Computed values

We ran PBEsol on a substitutional lead impurity at the aluminum site (PbAl) (site 1 of 2) in aluminum fluoride [No. 63] (1/6 substitution) and found that its lattice constant a is 7.120 Å, its lattice constant b is 12.25 Å, its lattice constant c is 7.320 Å, its mean distance from the doped site to its 6 nearest neighbours is 2.217 Å and its change in volume per atom is 5.840 %.

We ran PBEsol on a substitutional nickel impurity at the platinum site (NiPt) (next to 2 Pd and 10 Pt) in PdPt₄ [No. 12] (+0.5% (001) biaxial strain ({311} of the parent cubic lattice), 3.57% Ni-doped) and found that its lattice constant a is 9.216 Å, its lattice constant b is 2.777 Å, its lattice constant c is 6.736 Å, its mean distance from the doped site to its 12 nearest neighbours is 2.726 Å and its change in volume per atom is -0.531 %.

When MoSi₃C₄ [No. 8] is calculated with PBE, the lattice constant a is 20.83 Å, the lattice constant b is 3.149 Å and the lattice constant c is 5.526 Å.

We ran PBE on LaScH4 [R-3m] and found that its lattice constant a is 3.672 Å, its lattice constant c is 18.44 Å, its density is 4.348 g/cm³, its mean distance to the nearest neighbour is 2.147 Å and its shortest distance between two atoms is 2.036 Å.

When TiAl [P-3m1] is calculated with PBE, the lattice constant a is 2.955 Å and the lattice constant c is 8.936 Å.

We ran PBEsol on a substitutional aluminum impurity at the silicon site (AlSi) in Pd₆GeSi₂ [No. 157] (1/6 substitution) and found that its lattice constant a is 6.564 Å, its lattice constant c is 3.444 Å, its mean distance from the doped site to its 9 nearest neighbours is 2.617 Å and its change in volume per atom is 0.433 %.

When a substitutional chlorine impurity at the oxygen site (ClO) (site 1 of 3) in tantalum pentoxide [No. 65] (dopant: Cl, 5%) is calculated with r²SCAN, the lattice constant a is 3.835 Å, the lattice constant b is 13.06 Å, the lattice constant c is 3.894 Å, the mean distance from the doped site to its 2 nearest neighbours is 2.450 Å and the change in volume per atom is 0.247 %.

Experimentally, Al2CuMg (Cmcm) has a = 4.012, b = 9.265, c = 7.124 Å (diffraction, on the paper's own axes). When S phase (Al₂CuMg) is calculated with r²SCAN, the lattice constant a is 3.994 Å, the lattice constant b is 9.220 Å and the lattice constant c is 7.029 Å.

In experiments on PbO (P4/nmm), a = 3.976, c = 5.023 Å (tetragonal) and the density is 9.13 g/cm³ (α). We ran rev-vdW-DF2 on α-lead(II) oxide and found that its lattice constant a is 4.033 Å, its lattice constant c is 5.038 Å, its density is 9.047 g/cm³, its mean distance to the nearest neighbour is 2.341 Å and its mean spacing of the layers is 5.038 Å.

When Nb₂TaN₃ [No. 187] is calculated with PBE, the lattice constant a is 2.957 Å and the lattice constant c is 8.666 Å.

We ran PBEsol on InGa2AlO6 [Cm] and found that its lattice constant a is 12.42 Å, its lattice constant b is 3.095 Å and its lattice constant c is 5.919 Å.

We ran PBE on InTi₄C₂Sb [No. 187] and found that its lattice constant a is 3.187 Å and its lattice constant c is 13.75 Å.

We ran PBE+D3(BJ) on a substitutional iodine impurity at the tellurium site (ITe) (site 1 of 2) in Sn₂SSeTe₂ [No. 156] (1/8 substitution) and found that its lattice constant a is 3.944 Å, its lattice constant c is 12.32 Å, its mean distance from the doped site to its 3 nearest neighbours is 3.103 Å and its change in volume per atom is 1.298 %.

When a substitutional tellurium impurity at the iodine site (TeI) (3-fold site) in Cr₅P₄I₄ [No. 156] (1/8 substitution) is calculated with PBEsol, the lattice constant a is 7.238 Å, the lattice constant c is 5.880 Å, the mean distance from the doped site to its 3 nearest neighbours is 2.676 Å and the change in volume per atom is -1.037 %.

When a substitutional iron impurity at the tin site (FeSn) in PtSnSe₄ [No. 164] (1/4 substitution) is calculated with rev-vdW-DF2 (remark: doubtful), the lattice constant a is 3.823 Å, the lattice constant c is 10.36 Å, the mean distance from the doped site to its 6 nearest neighbours is 2.422 Å and the change in volume per atom is -6.146 %.

When a substitutional chlorine impurity at the oxygen site (ClO) (next to 2 Mg and 3 Zn) in ZnMgO₂ [No. 38] (biaxial ε∥ = -0.5% on (101̄0), doping level 1/16) is calculated with PBEsol, the lattice constant a is 4.260 Å, the lattice constant b is 3.458 Å, the lattice constant c is 6.273 Å, the mean distance from the doped site to its 5 nearest neighbours is 2.364 Å and the change in volume per atom is 3.583 %.

We ran r²SCAN on NaKCl2 [P4/mmm] and found that its lattice constant a is 4.248 Å and its lattice constant c is 6.005 Å.

When Ag11CuSn4 [Fmm2] is calculated with r²SCAN, the lattice constant a is 9.550 Å, the lattice constant b is 11.89 Å and the lattice constant c is 10.40 Å.

We ran rVV10 on Ge4SSe3 [Pm] and found that its lattice constant a is 4.493 Å, its lattice constant b is 3.890 Å, its lattice constant c is 11.11 Å, its density is 4.785 g/cm³, its mean distance to the nearest neighbour is 2.570 Å and its β of the conventional cell is 90.46 °.

When Ga₁₆GeAs₁₅ [No. 217] is calculated with PBEsol, the lattice constant a is 11.38 Å.

We ran PBEsol on a substitutional ruthenium impurity at the cobalt site (RuCo) in CuPtCo [No. 156] (dopant: Ru, 11.1%) and found that its lattice constant a is 2.642 Å, its lattice constant c is 6.305 Å, its mean distance from the doped site to its 12 nearest neighbours is 2.624 Å and its change in volume per atom is 0.865 %.

We ran r²SCAN on a substitutional aluminum impurity at the cadmium site (AlCd) in Sn₂Cd₂AsP₃ [No. 5] (1/8 substitution) and found that its lattice constant a is 13.08 Å, its lattice constant b is 5.972 Å, its lattice constant c is 5.980 Å, its mean distance from the doped site to its 4 nearest neighbours is 2.419 Å and its change in volume per atom is -0.673 %.

When tungsten sulfoselenide [No. 156] is calculated with PBE+D3(BJ), the lattice constant a is 3.219 Å and the lattice constant c is 18.64 Å.

We ran PBEsol on Si₇C [No. 12] and found that its lattice constant a is 23.96 Å, its lattice constant b is 3.629 Å and its lattice constant c is 6.341 Å.

When Sn₂Ge₃Si₃ [No. 156] is calculated with PBEsol, the lattice constant a is 4.100 Å and the lattice constant c is 13.44 Å.

We ran PBEsol on a substitutional aluminum impurity at the tin site (AlSn) in zirconium nickel tin [No. 119] (biaxial ε∥ = -1% on (001), doping level 1/8) and found that its lattice constant a is 4.249 Å, its lattice constant c is 6.081 Å, its mean distance from the doped site to its 4 nearest neighbours is 2.577 Å and its change in volume per atom is -0.238 %.

When NbSi₄C₅ [No. 8] is calculated with PBEsol, the lattice constant a is 5.415 Å, the lattice constant b is 15.99 Å and the lattice constant c is 3.103 Å.

When Si substituting for P in PdP2 [C2/c] (4.17% Si) is calculated with PBEsol, the lattice constant a is 6.771 Å, the lattice constant b is 5.872 Å, the lattice constant c is 5.876 Å, the mean distance from the doped site to its 4 nearest neighbours is 2.314 Å and the change in volume per atom is -0.186 %.

When Cu substituting for Ni in Co3Ni2Si10 [P-1] (1 in 4) is calculated with LDA, the lattice constant a is 3.748 Å, the lattice constant b is 6.505 Å, the lattice constant c is 8.375 Å, the mean distance from the doped site to its 8 nearest neighbours is 2.354 Å and the change in volume per atom is 0.769 %.

When AlB₂N₃ [No. 36] is calculated with PBE, the lattice constant a is 2.733 Å, the lattice constant b is 14.71 Å and the lattice constant c is 4.380 Å.

We ran PBEsol on PbCdSSe [No. 160] and found that its lattice constant a is 4.070 Å and its lattice constant c is 19.89 Å.

When TaHfSrBaO₆ [No. 216] is calculated with PBE, the lattice constant a is 8.258 Å.